Simulation summary

[DD-RSH-CAM] AsCa2MgP (space group Cmc21): calculated smallest valence-to-conduction band gap at the same k-point = 2.497 eV
[HSEsol] Cs2Li3NaRb2S4 (space group Fmm2): calculated smallest valence-to-conduction band gap at the same k-point = 3.615 eV
[r2SCAN] CaS3Sn (space group Pnma): calculated smallest valence-to-conduction band gap at the same k-point = 1.114 eV [experiment: CaS3Sn (orthorhombic, Pnma): band gap = 1.72 eV (film)]
[r2SCANh] orthorhombic iron diselenide, +3% (010) biaxial strain: calculated smallest valence-to-conduction band gap at the same k-point = 1.947 eV
[r2SCAN+rVV10] cobalt triantimonide (space group Im-3), pressure: 0.5 GPa: calculated smallest valence-to-conduction band gap at the same k-point = 0.497 eV [experiment: CoSb3 (skutterudite, Im-3) at ambient pressure: band gap = 0.03 eV (ultraviolet photoemission spectroscopy)]
[MS-PBEl] CdPbSe2 (space group R3m), lattice parameters set to PbHgSe2 values: calculated smallest valence-to-conduction band gap at the same k-point = 1.297 eV
[HSE06] coesite (silica), -1.2% (100) biaxial strain: calculated smallest valence-to-conduction band gap at the same k-point = 8.080 eV [experiment: unstrained SiO2 (P42/mnm): optical gap = 8.75 eV (single crystal, 290 K, optical absorption threshold)]
[AK13] NbPRu (space group F-43m): calculated smallest valence-to-conduction band gap at the same k-point = 1.710 eV
[MS-B86bl] PbSb2Te4 (space group R-3m): calculated smallest valence-to-conduction band gap at the same k-point = 0.341 eV
[LDA] AlGaSe3 (space group R3c), lattice parameters set to GaAlS3 values: calculated smallest valence-to-conduction band gap at the same k-point = 1.359 eV
[HSE06] Al2GeMgN4 (space group I-42m), -1.5% (100) biaxial strain: calculated smallest valence-to-conduction band gap at the same k-point = 4.685 eV
[HSE06] MgCd3Te4 (space group P3m1): calculated smallest valence-to-conduction band gap at the same k-point = 1.834 eV
[GW (G0W0 from r2SCAN)] 15R-zinc sulphide, +2.4% uniaxial strain parallel to [11-20]: calculated smallest valence-to-conduction band gap at the same k-point = 3.496 eV [experiment: unstrained ZnS (sphalerite, F-43m): band gap = 3.6 eV]
[DD-RSH-CAM] ZnSnP2 (space group P-4m2): calculated smallest valence-to-conduction band gap at the same k-point = 1.231 eV [experiment: ZnSnP2 (chalcopyrite, I-42d): band gap = 1.66 eV (at Γ)]
[r2SCAN] 3R-cuprous aluminate, uniaxial [0001] strain of +2%, laterally clamped: calculated smallest valence-to-conduction band gap at the same k-point = 2.887 eV
[AM05] wurtzite aluminum phosphide (space group P63mc), pressure: 3 GPa: calculated smallest valence-to-conduction band gap at the same k-point = 2.452 eV [experiment: AlP (cubic, F-43m) at ambient pressure: smallest direct gap = 3.6 eV (4.2 K, at Γ point)]
[HSE06] CdS3Zn2 (space group I-4m2), -1.5% (001) biaxial strain: calculated smallest valence-to-conduction band gap at the same k-point = 2.768 eV
[HISS] LiSSeY (space group R3m): calculated smallest valence-to-conduction band gap at the same k-point = 4.225 eV, hole conductivity effective mass (directional harmonic mean) = 0.814 m0, G_VRH = 26.07 GPa, VRH-averaged elastic modulus E = 66.32 GPa, C11 = 110.4 GPa, C12 = 32.93 GPa
[LDA] AgBa2LuO4 (space group P4/mmm), lattice parameters set to Ba2ScAgO4 values: calculated smallest valence-to-conduction band gap at the same k-point = 1.398 eV
[HISS] BrCl2K (space group P63/mmc): calculated smallest valence-to-conduction band gap at the same k-point = 4.341 eV
[HSE06] AgBiF4 (space group I41/amd), +2.4% biaxial strain in (001), no Poisson relaxation: calculated smallest valence-to-conduction band gap at the same k-point = 5.111 eV, E_strained − E_unstrained = 8.326 meV/atom, average in-plane stress (tensile positive) = 3.380 GPa
[HSEsol] AlAsSZn (space group R3m): calculated smallest valence-to-conduction band gap at the same k-point = 2.137 eV
[PBEsol] silver thioarsenate (space group I-42m): calculated smallest valence-to-conduction band gap at the same k-point = 0.213 eV
[sX-LDA] InO8Sc3Zn2 (space group R-3m): calculated smallest valence-to-conduction band gap at the same k-point = 4.690 eV